Calculated properties

compound; space group; system; observed; theory; remark; result
LuScO2Br2; P4mm; -2.4% isotropic strain within the (001) plane; -; SevenNet-l3i5+D3(BJ) (machine-learned potential); -; "elastic strain energy 13.10 meV atom⁻¹; mean in-plane stress (negative in compression) -4.817 GPa"
In4AlP2Sb3; R3m; +1.5% isotropic strain within the (0001) plane; -; MACE-MPA-0 (machine-learned potential); -; "elastic strain energy 3.894 meV atom⁻¹; mean in-plane stress (negative in compression) 1.346 GPa"
zinc-blende gallium bismide; -; uniaxial strain ε = +1% along [110]; -; PBEsol+SOC; -; "near-Fermi-level density of states (DOS, window half-width ≈ 0.2 eV) 0.124 states/eV per atom; elastic strain energy 0.488 meV atom⁻¹; uniaxial normal stress (compression negative) 0.503 GPa"
BaGe (barium monogermanide); P63/mmc; from an initial WZ structure; BaGe (Cmcm): volume 32.45 Å³/atom (diffraction); DFT-PBE; -; volume per atom 49.3 Å^3/atom
CuInSe2 (copper indium selenide); P3m1; -; CuInSe2 (I-42d): formation enthalpy -200 kJ/mol; DFT-PBE; -; ΔH_f -0.39 eV per atom
In4GaAlP6; Cm; -; -; HSE06@PBE; -; theoretical energy band gap 1.79 eV
Ga5AlP3As3; Pmm2; +1% uniaxial strain along [001]; -; HSE06@PBE; -; theoretical direct gap E_g,dir 2.092 eV
Au3Ag3Sn2; Pmm2; uniaxial strain ε = -0.8% along [010]; -; PET-OMAD-S (machine-learned potential); -; volume per atom 18.8 Å^3/atom
CaO (burnt lime); -; -; volume 13.97 Å³/atom (293 K, diffraction); DFT-r2SCAN; -; volume per atom 13.9 Å^3/atom
MgZn2O3; P63mc; uniaxial strain ε = +0.8% along [1-100]; -; DFT-PBEsol; -; volume per atom 11.9 Å^3/atom
In3P2As; Cm; Cm order with 50% unlike pairs; -; PBEsol+D3; -; volume per atom 26.3 Å^3/atom
CdTe (cadmium(II) telluride); I-4m2; in the unit cell of MnTe; unstrained CdTe (F-43m): bulk modulus 42.4 GPa; DFT-PBEsol; -; bulk modulus K 86 GPa
Sn2GeSi7; R3m; +1.5% biaxial strain in the (0001) plane; -; GFN1-xTB (tight binding); -; "elastic strain energy 3.734 meV atom⁻¹; mean in-plane stress (negative in compression) 1.743 GPa"
MgSnZn2O4; C2/m; -; -; DFT-PBE; -; ΔH_f -1.43 eV per atom
RbAu5; P6/mmm; -; -; DFT (LDA); -; D(E_F) 0.226 states/eV per atom
CdMnTe2; I-42d; pressure: 1.5 GPa; -; DFT-PBE; -; magnetic moment 1.25 μB/atom
Ag2Cu2Al; R3m; uniaxial strain ε = +2.4% along [0001]; -; BLYP; -; volume per atom 16.3 Å^3/atom
Al2GaN3; Cm; -; -; DFT-PBEsol; -; volume per atom 10.8 Å^3/atom
Hg2AsCl; P3m1; -; -; PBE+D3(BJ); -; volume per atom 30.8 Å^3/atom
SrCuSb; P63/mmc; -; -; vdW-DF2; -; volume per atom 28.9 Å^3/atom
cubic perovskite barium zirconium oxide; -; -; smallest direct gap 4.86 eV (cubic perovskite, UV-visible transmittance); TASK; -; theoretical direct gap E_g,dir 4.582 eV
tetradymite-type Sb2SeTe2; -; -0.8% isotropic strain within the (0001) plane; unstrained Sb2SeTe2 (rhombohedral tetradymite-type, R-3m): highest zone-centre phonon 168 cm⁻¹ (300 K, polarised micro-Raman); PBE+D3(BJ); without LO-TO splitting; highest optical phonon frequency at Γ 183 1/cm
NbMo2ReS8; -; two-dimensional crystal; -; DFT-PBEsol; -; conduction band minimum below the vacuum level 4.46 eV
Pb2BiNbO6; P4/mmm; at 6 GPa; -; DFT-PBEsol; -; theoretical energy band gap 0.00 eV
TiSn; P-6m2; -; -; PET-OMAD-S (machine-learned potential); -; volume per atom 28.0 Å^3/atom
BaCu3Ga4; P4/mmm; +0.5% isotropic strain within the (001) plane; -; DFT-PBE; -; volume per atom 19.5 Å^3/atom
PdIr2Si3; P4mm; -; -; DFT-PBEsol; doubtful: it includes the strain energy of another functional's geometry; ΔH_f -0.51 eV per atom
calcite-type gallium orthoborate; -; -; -; MACE-MPA-0 (machine-learned potential); -; ΔH_f -2.28 eV per atom
MoVC2; Pmma; +1% biaxial strain in the (010) plane; -; vdW-DF-cx; -; near-Fermi-level density of states (DOS, window half-width ≈ 0.2 eV) 0.613 states/eV per atom
Fe5Co2PtNi2; P4mm; -; -; DFT-PBEsol; -; volume per atom 11.5 Å^3/atom
quartz (silicon(IV) oxide); P3221; -4.5% (0001) biaxial strain, out-of-plane dimension fixed; unstrained SiO2 (P42/mnm): optical gap 8.75 eV (single crystal, 290 K, optical absorption threshold); DFT-PBE; -; theoretical direct gap E_g,dir 6.074 eV
SrHfO3; P63/mmc; -; -; PET-OMat-S (machine-learned potential); -; volume per atom 14.7 Å^3/atom